[DFT (r2SCAN)] SrCuAs (strontium copper arsenide) in P6₃/mmc (remark: without LO-TO splitting): highest optical phonon frequency at Γ = 198 1/cm
[DFT (r2SCAN)] Rh-In compound RhIn₂ in Cmc2₁, +3% uniaxial strain along [001] (remark: without LO-TO splitting): highest optical phonon frequency at Γ = 221 1/cm
[hybrid DFT (HSE06)] BaAu₂SiTe₃Se in P1, +1.6% uniaxial strain along [100] (remark: without LO-TO splitting): highest optical phonon frequency at Γ = 396 1/cm
[DFT (r2SCAN)] Rb₄H₄TeS₃ in P1, on the lattice of K4H4TeS3 (remark: without LO-TO splitting): highest optical phonon frequency at Γ = 4302 1/cm
[DFT-PBEsol] V2Co3 in I4/mmm (remark: without LO-TO splitting): highest optical phonon frequency at Γ = 305 1/cm
[DFT-PBEsol] Pt₄Pd₃Si (platinum palladium silicide) in I4/mmm, +2.25% shear strain between [110] and [001] (remark: without LO-TO splitting): highest optical phonon frequency at Γ = 256 1/cm
[MACE-MPA-0 (machine-learned potential)] IrO₂ (iridium oxide) in P4₂/mnm, +2.25% shear strain between [100] and [001] (remark: without LO-TO splitting): highest optical phonon frequency at Γ = 661 1/cm; vs experiment: unstrained IrO2 (rutile, P42/mnm): highest zone-centre phonon 752 cm⁻¹ (Raman scattering)
[MACE-MPA-0 (machine-learned potential)] LuScTa2O8 in I-4m2 (remark: without LO-TO splitting): highest optical phonon frequency at Γ = 917 1/cm
[rVV10] 3R-GaSe, -2% uniaxial strain along [1-100] (remark: without LO-TO splitting): highest optical phonon frequency at Γ = 290 1/cm; vs experiment: unstrained GaSe (γ, R3m): highest zone-centre phonon 307.4 cm⁻¹ (single crystal, 298 K, A1 mode, Raman scattering)
[SevenNet-0 (machine-learned potential)] Sc₂HfTe₄ (scandium hafnium telluride) in Cmmm, -1% biaxial strain in the (001) plane (remark: without LO-TO splitting): highest optical phonon frequency at Γ = 221 1/cm
[MACE-MPA-0 (machine-learned potential)] BaSi₂ (barium silicide) in P6/mmm, +0.5% uniaxial strain along [11-20] (remark: without LO-TO splitting): highest optical phonon frequency at Γ = 304 1/cm; vs experiment: BaSi2 (orthorhombic, Pnma): highest zone-centre phonon 486 cm⁻¹ (film, Raman microscopy)
[GFN1-xTB (tight binding)] Al₄NP₃ in P3m1 (remark: without LO-TO splitting): highest optical phonon frequency at Γ = 517 1/cm
[optB88-vdW] Pb₄S₂SeTe in Cm (remark: doubtful: it relaxed to a cell whose proportions differ from the given one's by over 8%; without LO-TO splitting): highest optical phonon frequency at Γ = 191 1/cm
[r2SCAN+D3(BJ)] N in P6₃/mmc (remark: without LO-TO splitting): highest optical phonon frequency at Γ = 2498 1/cm; vs experiment: N2 (Pa-3): highest zone-centre phonon 2328 cm⁻¹ (Raman)
[hybrid DFT (HSE06)] antiperovskite Mn4N in Pm-3m, at 3 GPa (remark: without LO-TO splitting): highest optical phonon frequency at Γ = 580 1/cm
[Stillinger-Weber (force field)] Cd3Zn2Se2Te3 in R3m (remark: without LO-TO splitting): highest optical phonon frequency at Γ = 293 1/cm
[PET-OMat-S (machine-learned potential)] Ta₄CoSi (tantalum cobalt silicide) in I422, +0.8% uniaxial strain along [110] (remark: without LO-TO splitting): highest optical phonon frequency at Γ = 406 1/cm
[DFT (r2SCAN)] Zr2CoNi in P21/m, -1% biaxial strain in the (001) plane (remark: without LO-TO splitting): highest optical phonon frequency at Γ = 223 1/cm
[DFT (r2SCAN)] Hg2Ge2P3Sb in C2, on the lattice of Cd2Ge2P3Sb (remark: without LO-TO splitting): highest optical phonon frequency at Γ = 361 1/cm
[r2SCAN+D3(BJ)-ATM] spinel ZnGa2O4 in Fd-3m (remark: without LO-TO splitting): highest optical phonon frequency at Γ = 715 1/cm; vs experiment: highest zone-centre phonon 714 cm⁻¹ (Raman)
[DFT (r2SCAN)] fergusonite LaNbO₄, +1.2% biaxial strain in the (001) plane (remark: without LO-TO splitting): highest optical phonon frequency at Γ = 806 1/cm; vs experiment: unstrained LaNbO4 (monoclinic fergusonite, C2/c): highest zone-centre phonon 803.4 cm⁻¹ (powder, 300 K, Raman spectroscopy)
[PET-OMat-S (machine-learned potential)] NbTaW₂Si₂ (niobium tantalum tungsten silicide) in Fmm2 (remark: without LO-TO splitting): highest optical phonon frequency at Γ = 449 1/cm
[PET-MAD-S 1.6 (machine-learned potential)] Rh-Sn-Pb compound Rh₂Sn₃Pb in Fmm2, at 3 GPa (remark: without LO-TO splitting): highest optical phonon frequency at Γ = 206 1/cm
[hybrid DFT (HSE06)] PtIr2Cu3 in P-6m2, on the lattice of PtNi2Cu3 (remark: without LO-TO splitting): highest optical phonon frequency at Γ = 293 1/cm